HSE06 gives Rb2Li2TeSe (Imma) (+2% uniaxial strain along [001]) a theoretical band gap Eg of 2.99 eV.
MACE-MPA-0 (machine-learned potential) predicts that CaNiAlSi2 (I-4m2) has a lowest zone-centre optic mode frequency (negative when imaginary) of 92.85 cm^-1.
PBEsol+D3(BJ) predicts that Ca6MgCd3InGa (I4mm) (remark: doubtful: it includes the strain energy of another functional's geometry) has a formation energy of -0.35 eV per atom.
r²SCAN+rVV10 gives CrF6 (R-3) (under 1 GPa pressure) (remark: doubtful) a unit cell dimension a of 4.660 Å, a c of 12.80 Å and a dilatation ΔV/V of -4.756 %.
HSE06 gives BaSrFe2Rh2P4 (C222) a mean atomic volume of 18.0 Å³/atom.
r2SCAN gives MgAg2SiS4 (I-42m) (at 1 GPa) a total (electronic + ionic) dielectric constant of 7.6.
r²SCAN0 gives ScZnPO (P4/nmm) (lattice parameters set to YZnPO values) a theoretical band gap Eg of 2.14 eV.
r²SCAN+D3(BJ) gives Ti3S2Se4 (P3m1) ((0001) biaxial strain, ε = +0.5%) a lowest zone-centre optic mode frequency (negative when imaginary) of 26.33 cm^-1.
LDA predicts that RaCaPd2O6 (P3m1) has a theoretical Eg (direct) of 1.506 eV.
r2SCAN predicts that trigonal BaSi2 (P-3m1) has a unit cell dimension a of 4.057 Å, a c of 5.378 Å, a crystal density of 4.191 g/cm³, an average nearest-neighbor distance of 2.733 Å, a shortest Si nearest-neighbour distance of 2.442 Å and a longest Si bond length in the first coordination shell of 2.442 Å. Experiment gives it a = 4.065, c = 5.347 Å (polycrystal, powder XRD) and a density of 4.26 g/cm³ (high-pressure form, EuGe2 type).
MACE-MPA-0+D3(BJ) (machine-learned potential) predicts that SbGaO3 (Pcca) has a lowest zone-centre optic mode frequency (negative when imaginary) of -83.72 cm^-1.
PET-MAD-S 1.6 (machine-learned potential) gives In2Sb2Te3Se3 (Pm) (remark: doubtful: it includes the strain energy of another functional's geometry) a formation energy of -0.35 eV per atom.
LDA predicts that Mg2SbN (R-3m) (lattice parameters set to Mg2BiN values) has a theoretical band gap Eg of 0.00 eV.
HSE06 gives InGa2AlSb4 (P-42m) ((001) biaxial strain, ε = +2%) a theoretical band gap Eg of 0.47 eV.
PBEsol gives Cs3KSe2 (P-4m2) a lowest zone-centre optic mode frequency (negative when imaginary) of 41.10 cm^-1, a mean high-frequency relative permittivity of 3.621, a κl,avg (300 K) of 0.572 W/(m K), a κL (⊥ c, 300 K) of 0.589 W/(m K), a κph ∥ c at 300 K of 0.537 W/(m K) and an orientation-averaged phonon thermal conductivity at 300 K for isotopically pure material of 0.572 W/(m K).
rSCAN gives CrRh3 (Pm-3m) a mean atomic volume of 13.6 Å³/atom.